{"compound": "In5AlP4Sb2", "space_group": "P1", "system": "Ru substituting for In (site 1 of 5), 1 in 20", "method": "r²SCAN+D3(BJ)-ATM", "calculated largest eigenvalue gap in the neighborhood of the Fermi level [eV]": 0.202, "calculated energy separation between the highest filled and lowest empty states [eV]": 0.000}
{"compound": "Au2AgCsSe2", "space_group": "No. 12", "system": "substitutional K impurity at the Cs site (K_Cs), 1 out of 6", "method": "N12-SX", "calculated largest eigenvalue gap in the neighborhood of the Fermi level [eV]": 2.126, "calculated energy separation between the highest filled and lowest empty states [eV]": 2.126}
{"compound": "Zn3HgSeTe3", "space_group": "No. 38", "system": "substitutional Al impurity at the Zn site (Al_Zn) (next to 1 Se and 3 Te), 1 out of 12", "method": "hybrid DFT (HSE06)", "calculated largest eigenvalue gap in the neighborhood of the Fermi level [eV]": 0.784, "calculated energy separation between the highest filled and lowest empty states [eV]": 0.000}
{"compound": "TaY3O7", "space_group": "No. 2", "method": "SCAN", "calculated largest eigenvalue gap in the neighborhood of the Fermi level [eV]": 4.130, "calculated energy separation between the highest filled and lowest empty states [eV]": 4.130}
{"compound": "HgAg2Br4", "space_group": "No. 121", "system": "neutral Br-on-Hg antisite (Br_Hg), 35-atom simulation cell", "method": "hybrid DFT (HSE06)", "calculated largest eigenvalue gap in the neighborhood of the Fermi level [eV]": 2.117, "calculated energy separation between the highest filled and lowest empty states [eV]": 0.271, "M_tot per cell [Bohr magnetons]": 1, "maximum local spin moment [Bohr magnetons]": 0.113}
{"compound": "Tl2PdBr4", "space_group": "P4/mmm", "system": "neutral Br-on-Tl antisite, 28-atom cell", "method": "hybrid DFT (HSE06)", "remark": "doubtful: the moment doesn't fit the electron count, so bands are partly filled on this k-mesh", "calculated largest eigenvalue gap in the neighborhood of the Fermi level [eV]": 1.042, "calculated energy separation between the highest filled and lowest empty states [eV]": 0.000, "M_tot per cell [Bohr magnetons]": 1.757, "maximum local spin moment [Bohr magnetons]": 0.957}
{"compound": "Mo3WSe6Te2", "space_group": "No. 6", "system": "neutral W-on-Te antisite (W_Te) (next to 2 Mo and 1 W), 24-atom simulation cell", "method": "hybrid DFT (HSE06)", "calculated largest eigenvalue gap in the neighborhood of the Fermi level [eV]": 0.449, "calculated energy separation between the highest filled and lowest empty states [eV]": 0.000}
{"compound": "β-InSe", "system": "substitutional Sr impurity at the In site (Sr_In), 1 out of 16", "observed": "undoped InSe (P63/mmc): band gap 1.27 eV (300 K, optical absorption)", "method": "CAM-B3LYP", "remark": "doubtful", "calculated largest eigenvalue gap in the neighborhood of the Fermi level [eV]": 2.483, "calculated energy separation between the highest filled and lowest empty states [eV]": 2.483}
{"compound": "CuBS2", "space_group": "No. 122", "observed": "band gap 3.61 eV (powder, UV-Vis diffuse reflectance)", "method": "TASK", "calculated largest eigenvalue gap in the neighborhood of the Fermi level [eV]": 2.314, "calculated energy separation between the highest filled and lowest empty states [eV]": 2.314}
{"compound": "Gd2Si2O7", "space_group": "No. 12", "system": "substitutional Sb impurity at the Si site (Sb_Si), 1 out of 6", "method": "PBE0", "remark": "doubtful", "calculated largest eigenvalue gap in the neighborhood of the Fermi level [eV]": 2.671}
{"compound": "In2ZnGeO6", "space_group": "No. 12", "method": "DFT-PBEsol", "calculated largest eigenvalue gap in the neighborhood of the Fermi level [eV]": 0.616, "calculated energy separation between the highest filled and lowest empty states [eV]": 0.616}
{"compound": "AuAsO3", "space_group": "No. 12", "method": "HISS", "calculated largest eigenvalue gap in the neighborhood of the Fermi level [eV]": 1.082, "calculated energy separation between the highest filled and lowest empty states [eV]": 1.082}
{"compound": "ScAs3S6", "space_group": "No. 11", "system": "substitutional Sn impurity at the As site (Sn_As) (site 1 of 3), 1 out of 12", "method": "r²SCAN+D3(BJ)", "remark": "doubtful: the cells may differ in a second way, such as a distortion that only some of them made, so their differences needn't come from the stated change", "calculated largest eigenvalue gap in the neighborhood of the Fermi level [eV]": 0.713}
{"compound": "RuSeTe", "space_group": "No. 198", "system": "neutral vacant Te site (Va_Te), 24-atom simulation cell", "method": "DD-RSH-CAM", "calculated largest eigenvalue gap in the neighborhood of the Fermi level [eV]": 0.774, "calculated energy separation between the highest filled and lowest empty states [eV]": 0.774}
{"compound": "HgPbBaO2Br2", "space_group": "No. 8", "system": "substitutional Li impurity at the Hg site (Li_Hg), 1 out of 4", "method": "DFT (r2SCAN)", "calculated largest eigenvalue gap in the neighborhood of the Fermi level [eV]": 3.027, "calculated energy separation between the highest filled and lowest empty states [eV]": 0.000}
{"compound": "SnTiZrS6", "system": "neutral Sn-on-Ti antisite (Sn_Ti) in a sheet, 36-atom simulation cell", "method": "HISS", "calculated largest eigenvalue gap in the neighborhood of the Fermi level [eV]": 1.905, "calculated energy separation between the highest filled and lowest empty states [eV]": 1.905}
{"compound": "Sc2BaO4", "space_group": "No. 141", "method": "mBEEF", "calculated largest eigenvalue gap in the neighborhood of the Fermi level [eV]": 3.809, "calculated energy separation between the highest filled and lowest empty states [eV]": 3.809}
{"compound": "thortveitite (Sc2Si2O7)", "space_group": "No. 12", "system": "substitutional In impurity at the Si site (In_Si), 1 out of 8", "method": "hybrid DFT (HSE06)", "calculated largest eigenvalue gap in the neighborhood of the Fermi level [eV]": 5.670, "calculated energy separation between the highest filled and lowest empty states [eV]": 0.145, "M_tot per cell [Bohr magnetons]": 1, "maximum local spin moment [Bohr magnetons]": 0.266}
{"compound": "HfRb2ClBr5", "space_group": "No. 107", "method": "DD-PBE0", "calculated largest eigenvalue gap in the neighborhood of the Fermi level [eV]": 5.865, "calculated energy separation between the highest filled and lowest empty states [eV]": 5.865}
{"compound": "Cs2AgAs", "space_group": "Cmcm", "method": "HSEsol", "calculated largest eigenvalue gap in the neighborhood of the Fermi level [eV]": 1.549, "calculated energy separation between the highest filled and lowest empty states [eV]": 1.549}
{"compound": "titanite-type CaGe2O5", "space_group": "No. 15", "system": "substitutional Cd impurity at the Ca site (Cd_Ca), 25% Cd doping", "method": "DFT (LDA)", "calculated largest eigenvalue gap in the neighborhood of the Fermi level [eV]": 2.439, "calculated energy separation between the highest filled and lowest empty states [eV]": 2.439}
{"compound": "K2RbSbBr6", "space_group": "No. 146", "method": "HISS", "calculated largest eigenvalue gap in the neighborhood of the Fermi level [eV]": 4.200, "calculated energy separation between the highest filled and lowest empty states [eV]": 4.200}
{"compound": "In2Ba2O5", "space_group": "No. 25", "observed": "In2Ba2O5 (Ima2): optical gap 2.94 eV (at an unstated temperature, by diffuse reflectance spectroscopy, on a polycrystal)", "method": "DFT-PBEsol", "calculated largest eigenvalue gap in the neighborhood of the Fermi level [eV]": 0.487, "calculated energy separation between the highest filled and lowest empty states [eV]": 0.487}
{"compound": "NbCu2KSe4", "space_group": "No. 6", "system": "substitutional Ni impurity at the Cu site (Ni_Cu) (site 2 of 2), 1 out of 8", "method": "DFT (r2SCAN)", "remark": "doubtful", "calculated largest eigenvalue gap in the neighborhood of the Fermi level [eV]": 0.858}